- Cs2RbIrCl6 (Fm-3m): r2SCAN+rVV10 net magnetization 0.00 Bohr magnetons per atom
- HgK2O2 (I4/mmm): r2SCAN+rVV10 V/N 20.6 Å³/atom; vs measured: volume = 21.42 Å³/atom (diffraction)